Q: What does optB88-vdW give for In substituting for Si in TiPtSi (Pnma) (1 in 8) (remark: doubtful: it includes the strain energy of another functional's geometry)?
A: The substitutional energy is 2.19 eV.

Q: What does PET-OMAD-S (machine-learned potential) give for ordered Zr0.5Ti0.5Si (Pmn21)?
A: The wavenumber of the lowest-lying optical phonon at the Brillouin zone centre (negative if imaginary) is 154.2 1/cm.

Task: estimate the PET-OMat-S (machine-learned potential) result for ordered AlP0.2Sb0.2As0.6 (Cm).
Answer: modulus of rigidity (Hill average) 38.52 GPa, E_Hill 96.57 GPa, highest Γ-point phonon frequency of the simulation cell 407.4 1/cm, mixing enthalpy with respect to Imm2 Al5PAs4 and Imm2 Al5PSb4 12.56 meV atom⁻¹, Poisson's ratio (Voigt–Reuss–Hill average) 0.253 and empirically predicted hardness HV 5.817 GPa

In the lab, PbS (Fm-3m) shows a volume of 26.06 Å³/atom (250 K, diffraction).
Q: What does r²SCAN give for galena (PbS) (Fm-3m)?
A: The mean atomic volume is 26.7 Å^3/atom.

Q: What does PBEsol give for Mo1 O9 Re1 W1 (P3m1)?
A: The N(E) within ~0.4 eV of EF is 0.139 states/eV per atom.

Q: What does PBEsol give for C1 Ge1 Si8 Sn6 (Amm2)?
A: The N(E) within ~0.4 eV of EF is 0.168 states/eV per atom.

Q: What does PBE give for the Au1 Cr1 O2(11-20) surface (R-3m) (6.1 Å thin film)?
A: The surface formation energy is 1.13 J m-2.

As measured, CdIn2Se4 (P-42m) has a band gap of 1.51 eV (α, indirect, absorption edge).
Q: What does HSE06 give for cadmium indium selenide (P-42m)?
A: The computed band gap is 1.73 eV.

Task: estimate the PBE result for the Hf2 N3 Ti1(001) surface (Immm) (18.9 Å thin film).
Answer: N(E) within ~0.2 eV of EF 0.503 states/eV per atom

Task: estimate the PBE result for the ordered Sn0.5Ge0.5S0.5Te0.5(010) surface (Cm) (4.2 Å thin film).
Answer: surface formation energy 0.16 J m-2

Task: estimate the HSE06 result for a (001) film of MgZnO2 (about 11 Å thick).
Answer: computed lowest direct bandgap 4.417 eV

Q: What does LDA give for a F_S center in a sheet of S1 Se1 Sn1 (dopant: F, 8.33%)?
A: The separation of the outermost nuclei along the surface normal is 3.124 angstrom, the average distance from the impurity site to the 3 nearest atoms is 2.384 angstrom and the relative change in area per atom is -0.180 %.

Q: What does HSE06 give for the ordered AlAs0.5Sb0.5(11-20) surface (R3m) (6.3 Å thin film)?
A: The conduction band minimum below the vacuum level is 4.90 eV.

Task: estimate the r²SCAN result for Au3 In1 O2 (Pmma).
Answer: mean atomic volume 19.3 Å^3/atom

Task: estimate the HSE06 result for the zirconium silicon telluride(100) surface (P4/nmm) (9.2 Å thin film).
Answer: computed band gap 0.00 eV

Q: What does LDA give for the θ-alumina(001) surface (C2/m) (16.3 Å thin film)?
A: The ionization energy is 6.89 eV.

Task: estimate the SevenNet-0 (machine-learned potential) result for the Mg1 Pb1(100) surface (Pmma) (10.7 Å thin film).
Answer: surface formation energy 0.26 J m-2

Task: estimate the PBEsol result for the (110) surface of chalcopyrite CuGaSe2 (I-42d) (7.9 Å film).
Answer: ionization energy 5.18 eV

Task: estimate the r²SCAN+D3(BJ) result for a neutral Se vacancy (site 2 of 3) in a sheet of ZrSSe (24-atom cell) (remark: doubtful: the moment doesn't fit the electron count, so bands are partly filled on this k-mesh).
Answer: net spin magnetisation per cell 0.518 μ_B and largest local magnetic moment (spin contribution) 0.087 μ_B

Q: What does r²SCAN give for the (100) surface of Si3C2Ge (Imm2) (8.1 Å film)?
A: The ionization energy is 5.36 eV.

Task: estimate the PBEsol result for a neutral Va_Hg center (next to 1 S and 3 Se) in ordered Hg0.4Zn0.6S0.4Se0.6 (Cm) (30-atom supercell, elemental reference states).
Answer: formation energy 1.40 eV

Task: estimate the PBEsol result for the (110) surface of Ag (Fm-3m) (5.7 Å film).
Answer: average nearest-neighbor distance 2.785 angstrom, vertical distance between the film's topmost and bottommost nuclei 4.086 angstrom and minimum nearest-neighbour distance 2.785 angstrom

Task: estimate the PBEsol result for a neutral Va_Al center (site 6 of 10) in Al10 Co3 Pt1 Rh1 (Pm) (30-atom supercell, elemental reference states).
Answer: formation energy 1.98 eV

Task: estimate the WC result for the L12 TiPd3(111) surface (8.9 Å thin film) (remark: doubtful: it includes the strain energy of another functional's geometry).
Answer: surface formation energy 1.86 J m-2

Task: estimate the PBE0 result for a Bi_Pb center in rubidium hexachloroplumbate (Fm-3m) (substituted fraction x = 1/4).
Answer: computed maximum gap around the Fermi energy 2.987 eV, computed energy gap between occupied and unoccupied states 1.399 eV, net spin magnetisation per cell 1 μ_B and largest local magnetic moment (spin contribution) 0.143 μ_B

Task: estimate the PBEsol result for ordered Nb3Al0.5In0.5 (Pm-3) (remark: doubtful: it includes the strain energy of another functional's geometry).
Answer: mixing enthalpy with respect to Pm-3n Nb3Al and Pm-3n Nb3In 0.099 meV atom⁻¹

Q: What does PBE give for A15 Nb3Pb (remark: doubtful)?
A: The N(E) within ~0.4 eV of EF is 1.069 states/eV per atom.

Task: estimate the PBE result for the (11-20) surface of NaNCO (R3m) (3.5 Å film).
Answer: computed band gap 4.91 eV

Q: What does PET-OMAD-S+D3(BJ) (machine-learned potential) give for ordered AlP0.6As0.4 (R3m)?
A: The mean atomic volume is 20.8 Å^3/atom.

Task: estimate the r²SCAN result for SrFe2P4O14 (P-1) (remark: not the ground state).
Answer: largest local magnetic moment (spin contribution) 3.989 μ_B

Task: estimate the PBE+rVV10L result for the (100) surface of YScInN3 (Imm2) (8.4 Å film).
Answer: computed band gap 0.00 eV

Task: estimate the PET-MAD-S 1.6 (machine-learned potential) result for ordered Hf0.8Zr0.2C (C2/m).
Answer: mean atomic volume 12.6 Å^3/atom